crystal; space group; system; functional; remark; result; lab value
Ir3Fe13; P4/mmm, #123; -; DFT (r2SCAN); 39% if the elements aren't told apart; surface area fraction of the dominant form on the equilibrium crystal shape 26 %; -
SrTeO4; Pbcn; neutral O vacancy, O-rich; PBE0; -; formation energy E_f 2.07 eV; -
NbLa12Sb3O28; C2/m, #12; -; r2SCANh; -; magnetization M 0.00 μ_B/atom; -
Cu2CdSiS4; Pmn21; -; r2SCAN+rVV10; -; magnetization M 0.00 μ_B/atom; -
Pd2YSi; Pnma, #62; (1 1 0) slab; DFT (r2SCAN); -; surface formation energy 1.42 J m-2; -
Ga2AuCuO4; P-6m2, #187; -; DFT (r2SCAN); -; ΔHf -1.42 eV atom⁻¹; -
Pd5Tb2Ge2; C2/m, #12; (1 1 -2) slab; DFT (r2SCAN); -; surface formation energy 1.23 J m-2; -
VS3; P21/m, #11; element: V; r2SCAN+U+V (U and V by linear response); -; r2SCAN+U+V max. site moment 1.92 μ_B; -
AlNbTiC; P-3m1, #164; -; DFT (r2SCAN); -; K0 166 GPa; AlNbTiC (alloy, P63/mmc): bulk modulus 183 GPa (synchrotron XRD in diamond anvil cell)
wurtsalt ZrZnN2; P3m1, #156; -; DD-r2SCANH with spin-orbit coupling; -; lowest direct band-to-band transition energy minus band gap in DD-r2SCANH 0.71 eV; -
RhIn24As7Se48; P1, #1; -; r2SCAN+rVV10; -; magnetization M 0.00 μ_B/atom; -
α-ZnP2; P43212, #96; -; derived from HSE06, and from the study of doping limits (r2SCAN, against HSE06's band edges); -; doping-limit window width 2.83 eV; -
double perovskite WNiSr2O6; I4/m, #87; (1 0 1) slab; r2SCAN+U; -; surface formation energy 1.21 J m-2; -
KCuZrSe3; Cmcm; -; hybrid DFT (HSE06); -; calculated energy band gap 1.01 eV; band gap 0.9 eV (powder, diffuse reflectance)
Cu6Y18GeSi5S42; R3, #146; -; r2SCANh; -; cell volume per atom 20.1 Å3/atom; -
Hf44SrB90; Cmmm, #65; -; DFT (r2SCAN); -; magnetization M 0.00 μ_B/atom; -
Cu7S4; Pnma, #62; -; DFT (r2SCAN); -; ΔHf -0.24 eV atom⁻¹; -
PdCoV6; Pm-3, #200; -; DFT (r2SCAN); -; magnetization M 0.09 μ_B/atom; -
Hf3SiN2; P63/mmc, #194; (10-10) slab; DFT (r2SCAN); -; surface formation energy 1.73 J m-2; -
AuGeI5; C2/c; -; r2SCAN+rVV10; -; magnetization M 0.00 μ_B/atom; -
PtGeS; Pca21, #29; -; a search for surface states (r2SCAN); -; "calculated extension of empty surface states into the gap from the conduction band edge 0.18 eV; calculated extent of occupied surface states into the band gap 0.21 eV; calculated part of the energy gap Eg taken up by surface states 0.39 eV"; -
AlRh6Mn5; Cmmm, #65; -; DFT (r2SCAN); -; calculated energy band gap 0.00 eV; -
BeSnSb2; I-42d; -; HSE06+D3; -; "calculated smallest direct gap 0.70 eV; bandgap calculated with spin–orbit coupling (SOC) 0.24 eV; density 5.81 g/cm³; decomposition energy ΔEd (compound minus competing phases) 18 meV atom⁻¹"; -
CdCu2PbSeS3; Cm, #8; -; hybrid DFT (HSE06); -; calculated energy band gap 0.00 eV; -
NaKSe2O7; P-1, #2; -; DFT (r2SCAN); -; magnetization M 0.00 μ_B/atom; -
Hf5Sc5Si6; Amm2, #38; -; DFT (r2SCAN); -; "shear modulus 93 GPa; elastic modulus 222 GPa"; -
ErMoO4Br; P-1; -; DFT (r2SCAN); -; cell volume per atom 17.4 Å3/atom; -
Mo3W2Nb4; I4/mmm, #139; -; DFT (r2SCAN); -; cell volume per atom 16.6 Å3/atom; -
Ti3SiO; Cmcm, #63; (1 3 0) slab; RPBE; -; Ead of C using RPBE 1.75 eV; -
ZrGe2O6; P-31m, #162; (11-22) slab; DFT (r2SCAN); -; surface formation energy 1.46 J m-2; -
AgErSrSe3; Cmcm, #63; hydrogen interstitial; r2SCAN+rVV10, against HSE06's band edges; 4f levels left out; "depth of the donor charge transition level from the CBM 1.08 eV; acceptor ionisation energy (EA − EV) 1.08 eV; deepest defect transition level, from the nearer of the VBM and CBM 1.08 eV"; -
SnPd6Sc; P4/mmm, #123; -; DFT (r2SCAN); -; "shear modulus 63 GPa; elastic modulus 168 GPa"; -